crystal, space group, case, method, remark, result, observed
β-trilithium tantalate, -, -, DFT-r2SCAN, -, min. O–1NN distance 1.888 Å; longest O bond length in the first coordination shell 2.228 Å, -
MnRu3Co2, Amm2, -, DFT-r2SCAN, "doubtful: a missing or small moment may come from starting with too little spin, or none", electronic density of states near the Fermi level (within about 0.2 eV) 1.083 states/eV per atom, -
C4Cl6, "C2/m, no. 12", -, r2SCAN+D3(BJ), -, me* 1.73 m_0, -
rubidium gadolinium sulfide RbGdS2, "P6_3/mmc, no. 194", -, DFT-HSE06, -, total magnetic moment per atom 1.8 μ_B/atom, -
intermetallic Ca2Ni4AgBi3, "P-4m2, no. 115", -, HISS, -, computed electronic band gap 0.0 eV, -
calcium ruthenium iron phosphide CaRuFeP2, "I-4m2, no. 119", fixed SrRuFeP2 cell, DFT-PBEsol, -, electronic density of states near the Fermi level (within about 0.2 eV) 0.481 states/eV per atom, -
Sc2Mo2BC2, "P1, no. 1", -, DFT-PBEsol, -, formation energy per atom -0.4 eV atom⁻¹, -
tetradymite-type Sb2SeTe2, -, -3% (11-20) biaxial strain, r2SCAN+D4, -, computed electronic band gap 0.0 eV, "unstrained Sb2SeTe2 (R-3m): band gap = 0.34 eV (296 K, optical transmission)"
intermetallic AuPbBi, "P3m1, no. 156", -, WC, -, electronic density of states near the Fermi level (within about 0.2 eV) 0.441 states/eV per atom; average electron speed at the Fermi level 8.670 10⁵ m/s, -
barium osmium fluoride BaOsF6, "R-3, no. 148", -, SevenNet-l3i5 (machine-learned potential), -, min. optical phonon freq. at Γ (imag. as negative) 67.65 cm-1, -
InGeS3, "C2/m, no. 12", at 1 gigapascals, SOGGA, doubtful, direction-averaged hole mass mh (harmonic mean) 0.722 m_0, -
Cu2SiS2Te, "Imm2, no. 44", -, DFT-PBEsol, -, me* 0.27 m_0, -
Ta2W2Co, I4/mmm, -, DFT-HSE06, not the ground state, formation energy per atom -0.2 eV atom⁻¹, -
gallium germanide GaGe, "F-43m, no. 216", -, DFT-r2SCAN, -, volume 23 Å^3/atom, -
CoNi2Zn, P4/mmm, -, WC, -, electronic density of states near the Fermi level (within about 0.2 eV) 1.274 states/eV per atom; average electron speed at the Fermi level 2.057 10⁵ m/s; spin polarization around the Fermi energy -73.60 %; maximum site-projected spin moment 1.527 μ_B, -
barium metastannate, "R-3, no. 148", at 15 gigapascals, PET-OMat-S (machine-learned potential), doubtful: the cell isn't fully relaxed, volume 15 Å^3/atom, BaSnO3 (Pm-3m) at ambient pressure: volume = 13.87 Å³/atom (diffraction)